When Mo3CrN4 (molybdenum chromium nitride) [C2/m, no. 12] is calculated with r2SCAN+rVV10, the N(E) within ~0.4 eV of EF is 0.408 states/eV per atom and the largest single-site spin moment (m_max) is 2.010 μ_B.

We ran rigid-ion Morse (force field) on SrSnO3 (strontium tin oxide) [Cmcm, no. 63] and found that its mean atomic volume is 13.3 Å3/atom. As measured, SrSnO3 (Pnma) has a volume of 13.07 Å³/atom (diffraction).